Calculated properties

r2SCAN gives Sn2CuSr (Cmcm) a volume of 25.4 Å3/atom. Experiment gives it a volume of 25.24 Å³/atom (diffraction).
HSE06 gives Zn2ZrSc (P4/mmm) a D(E) averaged from about 0.4 eV below to about 0.4 eV above E_F of 0.547 states/eV per atom.
r2SCAN predicts that a neutral Si-on-Ga antisite in Ga2Si2O7 (C2/m) (33-atom cell, from the pure elements) has an E_form of 0.66 eV.
DD-PBE0 gives the N_{O} defect (next to 1 Fe) in FeNaK2O3 (Cmme) (sublattice concentration 1/12) a calculated largest energy gap near the Fermi level of 2.556 eV, a calculated electronic gap between occupied and empty levels of 2.556 eV, a net spin magnetic moment per cell of 1 μB and a maximum spin magnetic moment on a single atom of 3.831 μB.
TM predicts that CrV3 (Immm) has a D(E) averaged from about 0.2 eV below to about 0.2 eV above E_F of 1.228 states/eV per atom and a mean Fermi speed of 3.244 10⁵ m/s.
r2SCAN predicts that Ni9Nb4Ti2 (Cm) has a mean nearest-neighbour (NN) distance of titanium for a coordination number of 12 of 2.661 angstrom and a mean nearest-neighbour (NN) distance of niobium for a coordination number of 12 of 2.674 angstrom.
PBEsol gives Co3ZrHf2 (P4/mmm) a cell parameter a of 3.116 angstrom, a unit cell dimension c of 9.405 angstrom, a ρ of 11.36 g/cm^3, a mean nearest-neighbour distance of 2.688 angstrom and a shortest interatomic distance of 2.672 angstrom.
r²SCAN+rVV10 predicts that the (001) surface plane of Cu5Ag4 (P-1) (thickness t = 17.5 Å) has a D(E) averaged from about 0.2 eV below to about 0.2 eV above E_F of 0.288 states/eV per atom.
HSE06 predicts that the (100) surface of Y4CSn2 (I4/mmm) (4.7 Å film) has an ionisation energy of 3.23 eV.
optB88-vdW predicts that the (001) surface of CaO2 (Immm) (13.7 Å film) has a calculated band gap of 1.62 eV.
r2SCAN gives the (110) surface of CrZn4 (I4/m) (12.6 Å film) a surface energy of 1.03 J m⁻².
r2SCAN gives AlCrIn2O6 (R3) a bulk modulus B_0 of 195 GPa.
r²SCAN+rVV10 predicts that Se substituting for I in Na2TcI6 (R-3) (1 in 24) has a cell parameter a of 7.518 angstrom, a unit cell dimension c of 18.68 angstrom, a mean distance between the dopant and its 3 nearest neighbours of 2.932 angstrom and a relative change in volume per atom of -0.634 %.
HSE06 predicts that TaScCaBaO6 (F-43m) (remark: doubtful: the cell and its end members may not have kept one structure) has a ΔE_mix vs. Fm-3m Ba2ScTaO6 and Fm-3m Ca2ScTaO6 of 10.30 meV atom⁻¹.
HSE06 predicts that a neutral Se vacancy (site 3 of 3) in WMo3Se6Te2 (P-6m2) (36-atom cell) has a calculated largest energy gap near the Fermi level of 0.475 eV and a calculated electronic gap between occupied and empty levels of 0.475 eV.
rev-vdW-DF2 gives the Zr_{Sn} defect in NiAs-type SnPt (sublattice concentration 1/16) a D(E) averaged from about 0.4 eV below to about 0.4 eV above E_F of 0.371 states/eV per atom.
PBEsol predicts that Ru substituting for Ta (6-fold site) in LiSrHTa2O7 (Ama2) (12.5% Ru) (remark: doubtful: two programs disagree under PBEsol) has a maximum spin magnetic moment on a single atom of 1.542 μB.
PBEsol gives TaLaN2O (P21/m) (remark: without LO-TO splitting) a highest-frequency Γ mode without LO–TO splitting of 812 1/cm.
rVV10 gives the (100) surface plane of UPTe (I4/mmm) (thickness t = 4.0 Å) (remark: doubtful: it includes the strain energy of another functional's geometry) a surface energy of 0.86 J m⁻².
SG4 predicts that Al3PtHf3Ge2 (P-62m) (remark: doubtful: it includes the strain energy of another functional's geometry) has a formation energy of -0.71 eV atom⁻¹.
WC predicts that the N_{O} defect (site 4 of 4) in haradaite (VSrSi2O7) (sublattice concentration 1/28) (remark: doubtful: it includes the strain energy of another functional's geometry) has a substitutional energy of 2.91 eV.
rigid-ion Morse (force field) predicts that the (100) surface plane of CoNd2BaO5 (Immm) (thickness t = 3.7 Å) has a surface energy of 1.16 J m⁻².
HSE06 gives NaLi2CrO4 (I-42m) (remark: doubtful) a calculated largest energy gap near the Fermi level of 2.165 eV.
HSE12 predicts that Cr3K2O10 (P21/c) has a calculated largest energy gap near the Fermi level of 3.872 eV and a calculated electronic gap between occupied and empty levels of 3.872 eV.